Compound	Space group	Case	Theory	Result	measured
K2Cd2OSe2	C2/m	(010) biaxial strain, ε = +3%	r2SCAN+rVV10	volume 25.7 Å³ per atom	-
MgGaTlSe2Te2	C2	-	vdW-DF	computed smallest direct gap 0.197 eV	-
Cu2In2STe3	C2	-	GGA-PBEsol	lowest optical phonon at the zone centre (negative if imaginary) 52.25 cm⁻¹	-
AlP	P-6m2	-	r2SCAN+D3(BJ)	volume 16.4 Å³ per atom	-
AgRu2	I4/mcm	-	HISS	density of states within about 0.2 eV of the Fermi level 0.536 states/eV per atom	-
SrIr3B2	P6/mmm	-	BLYP	density of states within about 0.2 eV of the Fermi level 0.169 states/eV per atom	-
InAl3AsSb3	R3m	using the InAl3PSb3 cell parameters	r²SCAN	computed smallest direct gap 1.164 eV	-
SnWMoS6	Cm	-	optB88-vdW	volume 20.1 Å³ per atom	-
half-Heusler ZrCoSb	-	-	r²SCAN	mean lattice thermal conductivity at 300 K 25.97 W/(m K); mean lattice thermal conductivity at 300 K with a single isotope of each element 27.48 W/(m K)	thermal conductivity = 15.13 W/(m K) (polycrystal, 300 K, less the electrons' part, laser flash)
Ca2Cd3Se4Te	Cm	under uniaxial strain of +1.5% in the [100] direction	GGA-PBEsol	computed smallest direct gap 1.234 eV	-
KNaIn2I4	P2/m	-	GGA-PBEsol	bulk modulus 16 GPa	-
BaSr2Ca2O5	C2/m	-	SevenNet-0 (machine-learned potential)	bulk modulus 82 GPa	-